Formula, Symmetry, System, Theory, Result, experiment
Al2GaIn4As7, R3m, -, MACE-MPA-0 (machine-learned potential), heat of formation -0.30 eV per atom, -
orthorhombic BaI2, -, +4.5% equibiaxial strain in (001), PBE0@PBE, calculated smallest direct gap 5.280 eV, -
zinc blende BN, -, uniaxial strain ε = -1.5% along [111], DFT (LDA), calculated band gap 4.41 eV, "unstrained BN (cubic (zincblende), F-43m): band gap 6.0 eV (indirect)"
AlN, P-6m2, -, rev-vdW-DF2, incompressibility 104 GPa, "AlN (P63mc): bulk modulus 201 GPa (ceramic, hot pressed, 1% porosity)"
orthorhombic SnAg3, -, -, DFT (LDA), cell volume per atom 17.5 Å3/atom, volume 18.49 Å³/atom (diffraction)
MnNb4C2S4, P2/m, uniaxial strain ε = +2% along [100], MACE-MPA-0 (machine-learned potential), E(ε) − E(0) 3.493 meV per atom; uniaxial stress (tension positive) 3.650 GPa, -
CdSnTe2, P4/mmm, -, DFT-PBEsol, average DOS within approximately ±0.2 eV of the Fermi level 0.239 states/eV per atom; mean Fermi velocity ⟨v_F⟩ 6.558 10⁵ m/s, -
Zn2MgO3, P3m1, pressurized to 4 GPa, rev-vdW-DF2, calculated smallest direct gap 1.290 eV, "Zn2MgO3 (alloy, P63mc): band gap 3.99 eV (film, optical transmission)"
Ba2SI2, Ibam, -, MACE-MPA-0+D3(BJ) (machine-learned potential), cell volume per atom 43.5 Å3/atom, -
Te, Pm-3m, -, DFT-r2SCAN, average DOS within approximately ±0.2 eV of the Fermi level 0.538 states/eV per atom; mean Fermi velocity ⟨v_F⟩ 16.19 10⁵ m/s; elastic tensor component C44 2.49 GPa, -
TiTlCsF6, P3m1, "-3% strain along [11-20], no Poisson relaxation", DFT-PBEsol, average nearest-neighbor distance 2.114 Å; shortest bond length from Tl to its first coordination sphere 2.867 Å; maximum distance from Tl to its first-shell neighbors 3.056 Å, -
GaIn2As2Sb, Cm, "+1.6% equibiaxial strain in (100), other strain components zero", DFT-PBEsol, E(ε) − E(0) 5.369 meV per atom; average in-plane stress (tensile positive) 1.890 GPa, -